| compound | space group | case | theory | calculated minimum vertical band gap [eV] | measured |
|---|---|---|---|---|---|
| CdZn3O4 | P-43m | on the lattice of MgZn3O4 | HSE06 | 2.018 | CdZn3O4 (alloy, P63mc): band gap 2.46 eV (film, near-band-edge luminescence) |
| HfO2 | C2/m | at the lattice parameters of TiO2 | AM05 | 4.614 | unstrained HfO2 (monoclinic, P21/c): smallest direct gap 5.61 eV (powder, 300 K, diffuse reflectance) |